Computed values

compound, symmetry, system, observed, method, remark, result
L10 NiCu, -, -, -, DFT-PBE, -, mean Fermi velocity ⟨v_F⟩ 2.879 10⁵ m/s
LaAlSi, P-6m2, on the lattice of SrAlSi, -, optB88-vdW, -, mean Fermi velocity ⟨v_F⟩ 4.109 10⁵ m/s
beta-PdCu, -, +1% uniaxial strain along [110], -, DFT-PBEsol, -, mean Fermi velocity ⟨v_F⟩ 3.668 10⁵ m/s; free-carrier plasma energy averaged over all directions 6.029 eV; orientation-averaged ρλ product 8.371 10⁻¹⁶ Ω m²; E_strained − E_unstrained 0.549 meV per atom; uniaxial tensile stress (negative in compression) 1.327 GPa
CdAg, Pm-3m, -, -, DFT-r2SCAN, doubtful, mean Fermi velocity ⟨v_F⟩ 15.12 10⁵ m/s
B1 zinc(II) selenide, -, -, -, rSCAN, -, mean Fermi velocity ⟨v_F⟩ 4.577 10⁵ m/s; energy relative to zinc blende 334.8 meV per atom
hexagonal close-packed rhenium, -, -1.2% biaxial strain in the (0001) plane, -, revPBE, doubtful, mean Fermi velocity ⟨v_F⟩ 5.572 10⁵ m/s
hexagonal nickel(II) telluride, -, -, -, DFT-PBE, -, mean Fermi velocity ⟨v_F⟩ 4.759 10⁵ m/s
CsCl-type PdMg, Pm-3m, -, -, DFT-r2SCAN, doubtful, mean Fermi velocity ⟨v_F⟩ 6.478 10⁵ m/s
CsCl-type TiRu, -, -, -, PBE+SOC, doubtful, mean Fermi velocity ⟨v_F⟩ 6.291 10⁵ m/s
CdIn2, Fm-3m, -, -, DFT-PBEsol, doubtful, mean Fermi velocity ⟨v_F⟩ 13.15 10⁵ m/s
WNb, Pm-3m, -, -, AM05, doubtful, mean Fermi velocity ⟨v_F⟩ 8.210 10⁵ m/s
Ta₂WRu, P4/mmm, -, -, DFT-PBE, doubtful, mean Fermi velocity ⟨v_F⟩ 3.436 10⁵ m/s
CaTl, Pm-3m, on the lattice of CaHg, -, DFT-PBEsol, doubtful, mean Fermi velocity ⟨v_F⟩ 9.532 10⁵ m/s
D022 vanadium trialuminide, -, -, -, RPBE, -, mean Fermi velocity ⟨v_F⟩ 2.159 10⁵ m/s
rock-salt cadmium selenide, -, -, -, WC, -, mean Fermi velocity ⟨v_F⟩ 4.290 10⁵ m/s
Ti2RhCu, P4mm, -, -, DFT-PBE, -, mean Fermi velocity ⟨v_F⟩ 2.599 10⁵ m/s
alpha-tantalum hemicarbide, P-3m1, -2.4% biaxial strain in the (0001) plane, -, WC, doubtful, mean Fermi velocity ⟨v_F⟩ 3.932 10⁵ m/s
TiCoCu₂, P4mm, -, -, DFT-PBEsol, -, mean Fermi velocity ⟨v_F⟩ 2.680 10⁵ m/s; elastic stiffness coefficient c11 201.5 GPa; elastic stiffness coefficient c12 202.4 GPa; elastic stiffness coefficient c13 127.1 GPa; elastic stiffness coefficient c33 279.3 GPa; elastic stiffness coefficient c44 68.77 GPa
TiTaAl2, P4/mmm, -, -, DFT-PBEsol, doubtful, mean Fermi velocity ⟨v_F⟩ 3.839 10⁵ m/s
B2 ZrRu, -, -3% biaxial strain in the (001) plane, -, WC, doubtful, mean Fermi velocity ⟨v_F⟩ 6.106 10⁵ m/s
L12 LuAl₃, -, -, -, DFT-PBE, doubtful, mean Fermi velocity ⟨v_F⟩ 7.528 10⁵ m/s
LaIn₃, Pm-3m, -, -, PBE+D3(BJ), doubtful, mean Fermi velocity ⟨v_F⟩ 5.801 10⁵ m/s
hcp Zn, P63/mmc, -, plasma energy 10 eV, PW91, -, mean Fermi velocity ⟨v_F⟩ 14.69 10⁵ m/s; free-carrier plasma energy averaged over all directions 9.010 eV; intraband plasma energy for polarisation parallel to the basal plane 8.197 eV; ω_p ∥ c 10.45 eV; orientation-averaged ρλ product 9.618 10⁻¹⁶ Ω m²; ρλ figure of merit for basal-plane transport 11.10 10⁻¹⁶ Ω m²
NiAgIr₂, P4/mmm, -, -, DFT-PBEsol, doubtful, mean Fermi velocity ⟨v_F⟩ 3.034 10⁵ m/s
VFe2Ga, Fm-3m, -, -, DFT-PBEsol, -, mean Fermi velocity ⟨v_F⟩ 2.173 10⁵ m/s; Voigt–Reuss–Hill shear modulus 133.3 GPa; Hill-averaged Young's modulus 339.1 GPa; elastic stiffness coefficient c11 412.6 GPa; elastic stiffness coefficient c12 165.9 GPa; elastic stiffness coefficient c44 140.4 GPa
L12 ScAl3, Pm-3m, -, -, DFT-PBEsol, doubtful, mean Fermi velocity ⟨v_F⟩ 7.516 10⁵ m/s
L12 Ni₃Ge, -, -, -, DFT-PBE, -, mean Fermi velocity ⟨v_F⟩ 1.580 10⁵ m/s
ZrTaCu₂, P-6m2, -, -, DFT-PBEsol, doubtful, mean Fermi velocity ⟨v_F⟩ 3.297 10⁵ m/s
cubic rhenium trioxide, -, +2.4% biaxial strain in the (001) plane, "ReO3 (Pm-3m): plasma energy 5.5 eV (by Drude analysis of optical data, on a bulk sample); unstrained ReO3 (Pm-3m): plasma energy 5.5 eV", rev-vdW-DF2, -, mean Fermi velocity ⟨v_F⟩ 7.933 10⁵ m/s; free-carrier plasma energy averaged over all directions 5.396 eV; intraband plasma energy for polarisation parallel to the basal plane 5.337 eV; ω_p ∥ c 5.512 eV; orientation-averaged ρλ product 13.67 10⁻¹⁶ Ω m²; ρλ figure of merit for basal-plane transport 13.69 10⁻¹⁶ Ω m²
AgAl, R-3m, -, -, r2SCAN+rVV10, doubtful, mean Fermi velocity ⟨v_F⟩ 9.110 10⁵ m/s
VSi₃, I4/mmm, -, -, DFT (LDA), doubtful, mean Fermi velocity ⟨v_F⟩ 3.239 10⁵ m/s
Ru₂GeTi, P4/mmm, -, -, DFT-PBEsol, -, mean Fermi velocity ⟨v_F⟩ 3.344 10⁵ m/s; Voigt–Reuss–Hill shear modulus 96.60 GPa; Hill-averaged Young's modulus 255.2 GPa; elastic stiffness coefficient c11 396.3 GPa; elastic stiffness coefficient c12 168.9 GPa; elastic stiffness coefficient c13 146.1 GPa